First-principles data

Crystal & Space group & System & experiment & Theory & Remark & Calculated band-gap energy [eV] \\
\hline
CoCuAl$_{6}$ & P-6m2 & - & - & PBE & - & 0.00 \\
Ba$_{4}$Sb$_{3}$ & I-43d & - & - & r2SCAN+rVV10 & - & 0.00 \\
PZO & P4mm & - & - & HSE06 & - & 3.14 \\
ordered GaAs$_{0.75}$Sb$_{0.25}$ & Amm2 & - & GaAs0.75Sb0.25 (alloy, F-43m): band gap 1.08 eV (film, 300 K, photoemission) & PBEsol & - & 0.00 \\
WMoSe4 & - & sheet & - & HSE06 & - & 1.90 \\
Ta$_{2}$TiC$_{2}$ & R-3m & - & - & PW91 & - & 0.00 \\
In2O3 & C2/c & - & In2O3 (cubic, Ia-3): band gap 2.8 eV & GLLB-SC & - & 3.22 \\
Ba$_{2}$TiVS$_{6}$ & P-3m1 & +1.5% uniaxial strain along [11-20], other dimensions held & - & PBEsol & - & 0.00 \\
Mo2SSe2Te & P3m1 & -2.25% uniaxial strain along [0001] & - & B3LYP & - & 1.11 \\
CaSn3Se2S2 & P4/mmm & - & - & HSEsol & - & 0.00 \\
Hf$_{3}$S$_{5}$Te & - & free-standing 2D crystal, +6% biaxial strain in its plane & - & HSE06@PBE & - & 2.44 \\
Pb$_{2}$BiTaO$_{6}$ & Pmm2 & - & - & PBE0@PBE & - & 3.03 \\
half-Heusler ScPdSb & F-43m & +0.75% biaxial strain in the (110) plane & unstrained ScPdSb (F-43m): band gap 0.23 eV & HSEsol & - & 0.42 \\
NbPtS$_{2}$Se$_{2}$ & C2/m & on the lattice of TiPtS2Se2 & - & rVV10 & - & 0.00 \\
ordered Ge$_{0.5}$Si$_{2.5}$N$_{4}$ & Pm & -1.5% uniaxial strain along [010] & - & PBE0@PBE & - & 6.24 \\
YInN$_{2}$ & P4/mmm & +1% biaxial strain in the (001) plane & - & r²SCAN & - & 0.00 \\
PtAsF & - & sheet, +0.75% uniaxial strain in its plane, at right angles to a shortest lattice vector & - & PBEsol & - & 1.85 \\
YAuOS & P3m1 & - & - & HSE06@PBE & - & 1.19 \\
marcasite-type iron diselenide & - & +1.2% uniaxial strain along [010] & unstrained FeSe2 (Pnnm): band gap 0.9 eV & mBJ & doubtful: the k-points may have missed a band edge, or a crossing of bands & 1.10 \\
δ-HAlO$_{2}$ & Pnnm & - & - & PBE & - & 5.87 \\
ordered Ga$_{0.625}$Al$_{0.375}$Se & P3m1 & +2% biaxial strain in the (0001) plane, other dimensions held & - & r2SCAN+D3(BJ) & - & 1.30 \\
GeTe & - & sheet & - & LDA & - & 0.64 \\
BaSrZrTiO6 & Pmm2 & -2.4% uniaxial strain along [001], other dimensions held & - & LAK & - & 2.95 \\
HfSeTe & - & sheet & - & HSE03 & doubtful: so small a gap may close between the k-points & 0.04 \\